Co$_2$AlSn [Fm$\bar{3}$m] was studied in DFT (r2SCAN), where its bulk elastic modulus equals 171 GPa. Within DFT (r2SCAN), Sr$_4$Sn$_3$O$_{10}$ [I4/mmm] is found to have a bulk elastic modulus of 147 GPa. YTa$_7$O$_{19}$ [P$\bar{6}$c2] was studied in DFT (r2SCAN), where its bulk elastic modulus equals 202 GPa. Within DFT (PBEsol), orthorhombic LaInO$_3$ [Pnma] is found to have a bulk elastic modulus of 154 GPa. Sc$_{12}$Ni$_5$Pb [Immm] was studied in DFT (r2SCAN), where its bulk elastic modulus equals 79 GPa. Within r2SCAN+rVV10, ScAl3N4 [Pm] is found to have a bulk elastic modulus of 190 GPa. Within DFT (r2SCAN), Na$_3$Sr$_2$SbO$_6$ [C2/m] is found to have a bulk elastic modulus of 67 GPa. MnGa$_3$(NO$_2$)$_4$(NO$_3$)$_{16}$ [P1] was studied in r2SCAN+rVV10, where its bulk elastic modulus equals 19 GPa. CdInSbTe [Pmn2$_1$] was studied in DFT (r2SCAN), where its bulk elastic modulus equals 41 GPa. Within DFT (r2SCAN), Li$_2$PdSn [F$\bar{4}$3m] is found to have a bulk elastic modulus of 72 GPa. SrPd$_2$In$_5$ [Immm] was studied in DFT (r2SCAN), where its bulk elastic modulus equals 66 GPa. MgTi$_3$N$_4$ [I4/mmm] was studied in DFT (r2SCAN), where its bulk elastic modulus equals 267 GPa. Within r2SCAN+rVV10, Heusler Pd$_2$HfIn is found to have a bulk elastic modulus of 166 GPa. Within DFT (PBEsol), HfNb$_4$Sb$_4$ [I4/m] is found to have a bulk elastic modulus of 107 GPa. SrZrGeO5 [C2/c] was studied in DFT (r2SCAN), where its bulk elastic modulus equals 107 GPa. ReSbO6 [P21/m] was studied in DFT (r2SCAN), where its bulk elastic modulus equals 76 GPa. Within r2SCAN+rVV10, AgGe$_2$Sb$_3$ [Cc] is found to have a bulk elastic modulus of 53 GPa. rock-salt InN [Fm$\bar{3}$m] was studied in r2SCAN+rVV10, where its bulk elastic modulus equals 191 GPa. As measured, it has a bulk modulus of 170 GPa. MgPt$_2$ [I4$_1$/amd] was studied in DFT (r2SCAN), where its bulk elastic modulus equals 180 GPa. YZr$_4$N$_5$ [C2/m] was studied in DFT (r2SCAN), where its bulk elastic modulus equals 241 GPa. Ni21Ga2B6 [Fm-3m] was studied in DFT (r2SCAN), where its bulk elastic modulus equals 241 GPa. Within DFT (r2SCAN), PdAg$_3$ [I4/mmm] is found to have a bulk elastic modulus of 121 GPa. Y$_3$Ir [Pnma] was studied in DFT (r2SCAN), where its bulk elastic modulus equals 63 GPa.